Computed values

Mn3AlC (Pm-3m) | MACE-MPA-0 (machine-learned potential) | V/N 11 Å^3/atom
HfSn$_{3}$S$_{8}$ (C2/m, #12) | r2SCAN+D3(BJ) | V/N 23 Å^3/atom
SnGeSiN$_{4}$ (P2$_{1}$/m, #11) | PBE | V/N 13 Å^3/atom
ordered Hf$_{0.5}$Ti$_{0.5}$O$_{2}$ (P2$_{1}$/m, #11) | MACE-MPA-0 (machine-learned potential) | V/N 12 Å^3/atom
ScAlN2 (R-3m) | PET-OMAD-S (machine-learned potential) | V/N 10 Å^3/atom
Al$_{3}$InSb$_{2}$As$_{2}$ (Cmm2, #35) | PBE | V/N 28 Å^3/atom
TaVNbWO$_{8}$ (Imm2, #44) | PBEsol | V/N 11 Å^3/atom
InGaZnO$_{4}$ (R3m, #160) | PBEsol | V/N 12 Å^3/atom
hexagonal-diamond Ge | PBEsol | V/N 23 Å^3/atom [measured: Ge (Fd-3m): volume 22.63 Å³/atom (298 K, diffraction)]
GaAlAsP (I212121) | GFN1-xTB (tight binding) | V/N 22 Å^3/atom
zinc-blende InN | PET-OMat-S (machine-learned potential) | V/N 16 Å^3/atom [measured: InN (P63mc): volume 15.39 Å³/atom (diffraction)]
lonsdaleite (C) (P63/mmc) | PET-MAD-S 1.6+D3(BJ) (machine-learned potential) | V/N 6 Å^3/atom [measured: volume 5.56 Å³/atom (diffraction)]
1T-PtTe$_{2}$ | MACE-MPA-0 (machine-learned potential) | V/N 26 Å^3/atom [measured: volume 24.43 Å³/atom (diffraction)]
ordered Si$_{0.5}$Sn$_{0.375}$Ge$_{0.125}$ (P$\bar{4}$3m, #215) | PET-OMAD-S (machine-learned potential) | V/N 25 Å^3/atom
Bi$_{3}$Se$_{4}$ (R$\bar{3}$m, #166) | PBE+D3(BJ) | V/N 28 Å^3/atom [measured: volume 29.67 Å³/atom (diffraction)]
beta-MoSi$_{2}$ | PBE | V/N 14 Å^3/atom [measured: MoSi2 (I4/mmm): volume 13.42 Å³/atom (diffraction)]
ordered Cd$_{0.5}$Zn$_{0.5}$O (Pmc2$_{1}$, #26) | SevenNet-l3i5 (machine-learned potential) | V/N 15 Å^3/atom
ZnBi$_{2}$O$_{6}$ (Pmn2$_{1}$, #31) | PBEsol | V/N 13 Å^3/atom
LaC$_{2}$ (Fmmm, #69) | PBEsol | V/N 16 Å^3/atom [measured: LaC2 (I4/mmm): volume 16.95 Å³/atom (diffraction)]
CsRbSn4Cl5Br5 (P1) | PBE | V/N 35 Å^3/atom
LuF$_{3}$ (P$\bar{3}$m1, #164) | PBEsol | V/N 14 Å^3/atom
CrB (Cmcm) | PBEsol | V/N 8 Å^3/atom [measured: volume 8.50 Å³/atom (diffraction)]
TeMoO$_{6}$ (P4mm, #99) | PBEsol | V/N 14 Å^3/atom
layered perovskite KLaTiO$_{4}$ | PBEsol | V/N 14 Å^3/atom [measured: volume 14.20 Å³/atom (298 K, diffraction)]
FeCo (R-3m) | MACE-MPA-0 (machine-learned potential) | V/N 12 Å^3/atom [measured: FeCo (Pm-3m): volume 11.66 Å³/atom (diffraction)]
Pt4Pd (C2/m) | PBEsol | V/N 15 Å^3/atom
MoSeTe (Pm) | LDA | V/N 23 Å^3/atom
Y$_{2}$ScGaN$_{4}$ (R3m, #160) | PBEsol | V/N 12 Å^3/atom
Sc3InGa2N6 (P2/m) | PBEsol | V/N 11 Å^3/atom
rorisite (CaFCl) | PBE | V/N 18 Å^3/atom [measured: volume 17.23 Å³/atom (diffraction)]
Ge$_{4}$S$_{2}$TeSe (Cm, #8) | rev-vdW-DF2 | V/N 24 Å^3/atom
tetradymite-type Sb$_{2}$SeTe$_{2}$ (R$\bar{3}$m, #166) | PBE+D3(BJ) | V/N 30 Å^3/atom [measured: volume 30.32 Å³/atom (302 K, diffraction)]